1. chalcopyrite cadmium germanium phosphide: r²SCAN slope of ω(P) for the highest-energy phonon 7.6 cm-1/GPa, Grüneisen constant of the highest-frequency vibration 1.46, min. Grüneisen γ (modes ≥ 50 cm-1) -1.1, bulk modulus 74 GPa
2. B2 LaZn: r²SCAN slope of ω(P) for the highest-energy phonon 4.7 cm-1/GPa, Grüneisen constant of the highest-frequency vibration 2.00, min. Grüneisen γ (modes ≥ 50 cm-1) 2.0, bulk modulus 49 GPa
3. calcium ferrite-type strontium indate: r²SCAN slope of ω(P) for the highest-energy phonon 5.4 cm-1/GPa, Grüneisen constant of the highest-frequency vibration 1.31, min. Grüneisen γ (modes ≥ 50 cm-1) 0.1, bulk modulus 146 GPa
4. Mg2CoNb2O8 (C2/c, no. 15): r²SCAN+U slope of ω(P) for the highest-energy phonon 3.7 cm-1/GPa, Grüneisen constant of the highest-frequency vibration 0.65, min. Grüneisen γ (modes ≥ 50 cm-1) 0.15, bulk modulus 151 GPa
5. HfCuSn (P6_3mc, no. 186): r²SCAN slope of ω(P) for the highest-energy phonon 3.9 cm-1/GPa, Grüneisen constant of the highest-frequency vibration 2.10, min. Grüneisen γ (modes ≥ 50 cm-1) -0.5, bulk modulus 112 GPa
6. LaY3O6 (Ia-3): r²SCAN slope of ω(P) for the highest-energy phonon 5.3 cm-1/GPa, Grüneisen constant of the highest-frequency vibration 1.33, min. Grüneisen γ (modes ≥ 50 cm-1) -2.3, bulk modulus 143 GPa
7. SrPdGa3 (Cmcm): r²SCAN slope of ω(P) for the highest-energy phonon 6.3 cm-1/GPa, Grüneisen constant of the highest-frequency vibration 2.19, min. Grüneisen γ (modes ≥ 50 cm-1) 0.7, bulk modulus 73 GPa
8. C40 CrSi2 (P6222): r²SCAN slope of ω(P) for the highest-energy phonon 3.4 cm-1/GPa, Grüneisen constant of the highest-frequency vibration 1.50, min. Grüneisen γ (modes ≥ 50 cm-1) 0.55, bulk modulus 216 GPa [experimental value: bulk modulus 172 GPa (single crystal)]
9. C6H8MnO4S2 (P21212): r²SCAN+rVV10 slope of ω(P) for the highest-energy phonon 9.4 cm-1/GPa, Grüneisen constant of the highest-frequency vibration 0.06, min. Grüneisen γ (modes ≥ 50 cm-1) -0.04, bulk modulus 21 GPa
10. Fe3C-type Pd3Si: r²SCAN slope of ω(P) for the highest-energy phonon 3.0 cm-1/GPa, Grüneisen constant of the highest-frequency vibration 1.32, min. Grüneisen γ (modes ≥ 50 cm-1) 1.0, bulk modulus 173 GPa
11. zirconium dodecaboride (ZrB12) (Fm-3m, no. 225): r²SCAN slope of ω(P) for the highest-energy phonon 5.5 cm-1/GPa, Grüneisen constant of the highest-frequency vibration 1.21, min. Grüneisen γ (modes ≥ 50 cm-1) -0.43, bulk modulus 239 GPa [experimental value: bulk modulus 234 GPa (from elastic constants measured at low temperature)]
12. iron monoaluminide (FeAl) (P4/mmm, no. 123): r²SCAN slope of ω(P) for the highest-energy phonon 4.8 cm-1/GPa, Grüneisen constant of the highest-frequency vibration 1.44, min. Grüneisen γ (modes ≥ 50 cm-1) 1.44, bulk modulus 103 GPa [experimental value: FeAl (B2, Pm-3m): bulk modulus 152 GPa]
13. B2 HfCo: r²SCAN slope of ω(P) for the highest-energy phonon 2.4 cm-1/GPa, Grüneisen constant of the highest-frequency vibration 2.00, min. Grüneisen γ (modes ≥ 50 cm-1) 2.0, bulk modulus 151 GPa
14. BaCaAs2 (P-6m2): r²SCAN+rVV10 slope of ω(P) for the highest-energy phonon 4.3 cm-1/GPa, Grüneisen constant of the highest-frequency vibration 0.83, min. Grüneisen γ (modes ≥ 50 cm-1) 0.83, bulk modulus 44 GPa
15. Zr3GeO8 (I-42m): r²SCAN slope of ω(P) for the highest-energy phonon 3.2 cm-1/GPa, Grüneisen constant of the highest-frequency vibration 0.92, min. Grüneisen γ (modes ≥ 50 cm-1) -0.07, bulk modulus 217 GPa
16. Na3Ca3InP4 (P63mc): r²SCAN slope of ω(P) for the highest-energy phonon 8.5 cm-1/GPa, Grüneisen constant of the highest-frequency vibration 1.04, min. Grüneisen γ (modes ≥ 50 cm-1) 0.1, bulk modulus 41 GPa
17. Tb4FeGa6Ge6 (Im-3m): r²SCAN slope of ω(P) for the highest-energy phonon 4.5 cm-1/GPa, Grüneisen constant of the highest-frequency vibration 1.85, min. Grüneisen γ (modes ≥ 50 cm-1) 1.5, bulk modulus 83 GPa
18. BiIn2S4 (P4/nnc, no. 126): r²SCAN+rVV10 slope of ω(P) for the highest-energy phonon 5.4 cm-1/GPa, Grüneisen constant of the highest-frequency vibration 0.33, min. Grüneisen γ (modes ≥ 50 cm-1) -0.2, bulk modulus 22 GPa
19. beta-gallium selenide (P6_3/mmc, no. 194): r²SCAN+rVV10 slope of ω(P) for the highest-energy phonon 4.7 cm-1/GPa, Grüneisen constant of the highest-frequency vibration 0.41, min. Grüneisen γ (modes ≥ 50 cm-1) -0.2, bulk modulus 27 GPa [experimental value: GaSe (P-6m2): bulk modulus 35.5 GPa (synchrotron X-ray diffraction in a diamond anvil cell)]
20. 4Hb-tantalum disulfide: r²SCAN+rVV10 slope of ω(P) for the highest-energy phonon 4.0 cm-1/GPa, Grüneisen constant of the highest-frequency vibration 0.39, min. Grüneisen γ (modes ≥ 50 cm-1) 0.22, bulk modulus 38 GPa
21. orthorhombic cobalt monophosphide: r²SCAN slope of ω(P) for the highest-energy phonon 2.8 cm-1/GPa, Grüneisen constant of the highest-frequency vibration 1.26, min. Grüneisen γ (modes ≥ 50 cm-1) 1.1, bulk modulus 199 GPa
22. Y2PtN2 (I4/mmm, no. 139): r²SCAN slope of ω(P) for the highest-energy phonon 4.0 cm-1/GPa, Grüneisen constant of the highest-frequency vibration 1.01, min. Grüneisen γ (modes ≥ 50 cm-1) 1.01, bulk modulus 162 GPa
23. ScBe5 (P6/mmm, no. 191): r²SCAN slope of ω(P) for the highest-energy phonon 8.5 cm-1/GPa, Grüneisen constant of the highest-frequency vibration 1.35, min. Grüneisen γ (modes ≥ 50 cm-1) 0.76, bulk modulus 111 GPa
24. Sr3InCrO6 (R-3c): r²SCAN+U slope of ω(P) for the highest-energy phonon 4.6 cm-1/GPa, Grüneisen constant of the highest-frequency vibration 0.92, min. Grüneisen γ (modes ≥ 50 cm-1) 0.7, bulk modulus 119 GPa
25. HoFe2B2 (I4/mmm): r²SCAN slope of ω(P) for the highest-energy phonon 4.7 cm-1/GPa, Grüneisen constant of the highest-frequency vibration 1.09, min. Grüneisen γ (modes ≥ 50 cm-1) 0.14, bulk modulus 129 GPa
26. Pb2ZrTiO6 (I4mm): r²SCAN slope of ω(P) for the highest-energy phonon 6.7 cm-1/GPa, Grüneisen constant of the highest-frequency vibration 0.80, bulk modulus 96 GPa [experimental value: PbZr0.5Ti0.5O3 (alloy): bulk modulus 76 GPa (ceramic, sample possibly porous)]
27. TaRu7 (P-6m2, no. 187): r²SCAN slope of ω(P) for the highest-energy phonon 2.1 cm-1/GPa, Grüneisen constant of the highest-frequency vibration 2.91, min. Grüneisen γ (modes ≥ 50 cm-1) 1.8, bulk modulus 312 GPa
28. ScAu2Al (Fm-3m): r²SCAN slope of ω(P) for the highest-energy phonon 4.1 cm-1/GPa, Grüneisen constant of the highest-frequency vibration 2.22, min. Grüneisen γ (modes ≥ 50 cm-1) 2.22, bulk modulus 129 GPa
29. AlF3 (P4/mbm): r²SCAN slope of ω(P) for the highest-energy phonon 9.2 cm-1/GPa, Grüneisen constant of the highest-frequency vibration 1.43, min. Grüneisen γ (modes ≥ 50 cm-1) -1.9, bulk modulus 119 GPa [experimental value: AlF3 (R-3c): bulk modulus 53.06 GPa (powder, 295 K, diamond-anvil X-ray diffraction)]
30. Ba2Sc2O5 (Pbam, no. 55): r²SCAN slope of ω(P) for the highest-energy phonon 5.4 cm-1/GPa, Grüneisen constant of the highest-frequency vibration 0.81, min. Grüneisen γ (modes ≥ 50 cm-1) -0.1, bulk modulus 108 GPa
31. CeCo4B4-type YRh4B4: r²SCAN slope of ω(P) for the highest-energy phonon 6.1 cm-1/GPa, Grüneisen constant of the highest-frequency vibration 1.99, min. Grüneisen γ (modes ≥ 50 cm-1) -0.9, bulk modulus 243 GPa
32. wollastonite-1A (calcium metasilicate): r²SCAN slope of ω(P) for the highest-energy phonon 6.3 cm-1/GPa, Grüneisen constant of the highest-frequency vibration 0.60, min. Grüneisen γ (modes ≥ 50 cm-1) -2.9, bulk modulus 101 GPa [experimental value: CaSiO3 (cubic perovskite, Pm-3m): bulk modulus 232 GPa (extrapolated to zero pressure, with K' = 4.8, multiple-anvil P-V-T)]